DFT results

Calculations on WMnGa<sub>2</sub>O<sub>8</sub> (Cmmm) with r2SCAN yield an a-axis length of 6.316 Å, a unit cell dimension b of 6.634 Å and a cell parameter along the c axis of 5.831 Å. Calculations on ScZrRh2 (Fm-3m) with r2SCAN yield an a-axis length of 6.498 Å, a crystal density of 8.278 g cm⁻³, a mean nearest-neighbour (NN) spacing of 2.814 Å and a shortest nearest-neighbor distance of 2.814 Å. With HSE06, we obtain for lithium manganese borate (P-6) (remark: not the ground state) an a-axis length of 8.158 Å and a cell parameter along the c axis of 3.154 Å. Experiment gives LiMnBO3 (P-6) a = 8.172, c = 3.147 Å (diffraction). Calculations on Se on the Te site (next to 3 Mo) in WMo<sub>3</sub>S<sub>2</sub>Te<sub>6</sub> (Imm2) (1/12 substitution) with r2SCAN+rVV10 yield an a-axis length of 3.425 Å, a unit cell dimension b of 27.96 Å, a cell parameter along the c axis of 5.915 Å, a ⟨d<sub>NN</sub>⟩ (dopant site, 3-fold coordination) of 2.566 Å and a relative variation of the volume per atom of -1.769 %. With PBEsol, we obtain for Pb<sub>6</sub>SSe<sub>2</sub>Te<sub>3</sub> (P1) an a-axis length of 4.414 Å, a unit cell dimension b of 7.628 Å and a cell parameter along the c axis of 11.67 Å. With r2SCAN, we obtain for MgAg<sub>2</sub>Zn (Fm-3m) an a-axis length of 6.422 Å, a crystal density of 7.660 g cm⁻³, a mean nearest-neighbour (NN) spacing of 2.781 Å and a shortest nearest-neighbor distance of 2.781 Å. When it is measured, a = 6.452 Å (diffraction). Calculations on Cu on the Ni site (next to 6 Ni, 3 Pd and 3 Pt) in PtPd<sub>2</sub>Ni<sub>4</sub> (R3m) (6.25% Cu-doped) with PBEsol yield an a-axis length of 2.643 Å, a cell parameter along the c axis of 43.56 Å, a ⟨d<sub>NN</sub>⟩ (dopant site, 12-fold coordination) of 2.627 Å and a relative variation of the volume per atom of 0.166 %. Calculations on PtSbTe (P2<sub>1</sub>3) with r2SCAN yield an a-axis length of 6.604 Å. Experiment gives PtSbTe (P213) a = 6.48 Å. With r2SCAN, we obtain for Pd substituting for Al (next to 8 Al and 4 Ti) in TiAl2 (I41/amd) (1 in 16) an a-axis length of 3.937 Å, a cell parameter along the c axis of 24.21 Å, a ⟨d<sub>NN</sub>⟩ (dopant site, 12-fold coordination) of 2.796 Å and a relative variation of the volume per atom of -0.435 %. With r2SCAN, we obtain for Ti on the Zr site in ScZrPd<sub>6</sub> (P4/mmm) (1/4 substitution) an a-axis length of 3.974 Å, a cell parameter along the c axis of 7.968 Å, a ⟨d<sub>NN</sub>⟩ (dopant site, 12-fold coordination) of 2.775 Å and a relative variation of the volume per atom of -0.926 %. With PBEsol, we obtain for NbMoNi14 (P4/mmm) an a-axis length of 5.018 Å and a cell parameter along the c axis of 6.999 Å. Calculations on NbRuNiAl (I-4m2) with r2SCAN yield an a-axis length of 4.020 Å and a cell parameter along the c axis of 6.930 Å. Calculations on beta-germanium(IV) nitride with HSE06 yield an a-axis length of 8.035 Å and a cell parameter along the c axis of 3.079 Å. Experiment gives it a = 8.032 Å (powder diffraction). With r2SCAN+D3(BJ), we obtain for As substituting for Se (site 4 of 4) in 4H-NbSe2 (P-6m2) (1 in 24) an a-axis length of 3.464 Å, a cell parameter along the c axis of 25.07 Å, a ⟨d<sub>NN</sub>⟩ (dopant site, 3-fold coordination) of 2.564 Å and a relative variation of the volume per atom of -0.270 %. Calculations on Cd substituting for Al (next to 6 Al, 2 Fe and 4 La) in LaFeAl4 (Pmma) (1 in 16) with r2SCAN yield an a-axis length of 7.744 Å, a unit cell dimension b of 4.065 Å, a cell parameter along the c axis of 7.056 Å, a ⟨d<sub>NN</sub>⟩ (dopant site, 12-fold coordination) of 3.045 Å and a relative variation of the volume per atom of 1.282 %. Calculations on Cd substituting for Ga (site 2 of 3) in MnGa6 (Cmcm) (1 in 24) with r2SCAN yield an a-axis length of 7.524 Å, a unit cell dimension b of 6.518 Å, a cell parameter along the c axis of 8.937 Å, a ⟨d<sub>NN</sub>⟩ (dopant site, 11-fold coordination) of 2.834 Å and a relative variation of the volume per atom of 1.504 %. With r2SCAN, we obtain for Zr on the Y site in B2 YIn (1/16 substitution) an a-axis length of 3.740 Å, a ⟨d<sub>NN</sub>⟩ (dopant site, 8-fold coordination) of 3.192 Å and a relative variation of the volume per atom of -1.133 %. With r2SCAN, we obtain for Pd<sub>2</sub>Ag<sub>5</sub> (C2/m) an a-axis length of 9.026 Å, a unit cell dimension b of 4.060 Å, a cell parameter along the c axis of 6.386 Å, a crystal density of 10.79 g cm⁻³, a mean nearest-neighbour (NN) spacing of 2.839 Å and a conventional unit cell angle β of 98.34 degrees. With r2SCAN+D3(BJ), we obtain for TiHfTaSe<sub>6</sub> (P3m1) an a-axis length of 3.595 Å and a cell parameter along the c axis of 18.47 Å. Calculations on Re on the vanadium site in D022 vanadium trialuminide (1/9 substitution) with r2SCAN yield an a-axis length of 3.750 Å, a cell parameter along the c axis of 8.209 Å, a ⟨d<sub>NN</sub>⟩ (dopant site, 12-fold coordination) of 2.752 Å and a relative variation of the volume per atom of -0.092 %. Calculations on Nb on the Ti site (14-fold site) in Ti<sub>2</sub>Pt<sub>2</sub>Cu<sub>2</sub>InAl (P-4m2) (1/8 substitution) with r2SCAN yield an a-axis length of 4.337 Å, a cell parameter along the c axis of 6.425 Å, a ⟨d<sub>NN</sub>⟩ (dopant site, 14-fold coordination) of 2.939 Å and a relative variation of the volume per atom of 0.419 %. With r2SCAN, we obtain for P substituting for B in Ru7B3 (P63mc) (16.7% P) an a-axis length of 7.559 Å, a cell parameter along the c axis of 4.748 Å, a ⟨d<sub>NN</sub>⟩ (dopant site, 6-fold coordination) of 2.272 Å and a relative variation of the volume per atom of 3.060 %. With r2SCAN, we obtain for Ti<sub>3</sub>Ta<sub>2</sub>Al<sub>2</sub>C<sub>3</sub> (R3m) an a-axis length of 3.083 Å and a cell parameter along the c axis of 48.73 Å. With r2SCAN, we obtain for In on the Ti site in Ti<sub>4</sub>O<sub>5</sub> (I4/m) (1/16 substitution) an a-axis length of 6.686 Å, a cell parameter along the c axis of 4.134 Å, a ⟨d<sub>NN</sub>⟩ (dopant site, 6-fold coordination) of 2.130 Å and a relative variation of the volume per atom of 2.531 %. Calculations on Ir<sub>2</sub>ZnGa (Fm-3m) with r2SCAN yield an a-axis length of 6.017 Å. Calculations on Fe<sub>7</sub>Ir (P4/mmm) with PBEsol yield an a-axis length of 4.029 Å and a cell parameter along the c axis of 5.705 Å. Calculations on Mg on the Ge site in half-Heusler TiPtGe (1/8 substitution) with r2SCAN yield an a-axis length of 5.972 Å, a ⟨d<sub>NN</sub>⟩ (dopant site, 4-fold coordination) of 2.621 Å and a relative variation of the volume per atom of 1.253 %. With HSE06, we obtain for SrCaCr2O8 (I-4m2) an a-axis length of 7.422 Å and a cell parameter along the c axis of 6.386 Å. With r2SCAN, we obtain for Li on the Nb site in A15 Nb<sub>3</sub>Pt (1/24 substitution) an a-axis length of 5.159 Å, a ⟨d<sub>NN</sub>⟩ (dopant site, 14-fold coordination) of 2.979 Å and a relative variation of the volume per atom of -0.724 %. With HSE06, we obtain for Ag<sub>2</sub>CdSiS<sub>2</sub>Se<sub>2</sub> (Fmm2) an a-axis length of 7.965 Å, a unit cell dimension b of 8.168 Å, a cell parameter along the c axis of 11.88 Å, a crystal density of 4.970 g cm⁻³, a mean nearest-neighbour (NN) spacing of 2.337 Å and an average bond length from Si to its 4 closest atoms of 2.210 Å. Calculations on MgSn<sub>2</sub>HgSe<sub>4</sub> (P2/m) with r2SCAN yield an a-axis length of 7.090 Å, a unit cell dimension b of 4.105 Å and a cell parameter along the c axis of 7.266 Å. Calculations on Pd<sub>3</sub>AuZn (C2/c) with r2SCAN yield an a-axis length of 4.746 Å, a unit cell dimension b of 14.01 Å, a cell parameter along the c axis of 4.765 Å, a crystal density of 12.71 g cm⁻³, a mean nearest-neighbour (NN) spacing of 2.736 Å and a conventional unit cell angle β of 106.3 degrees.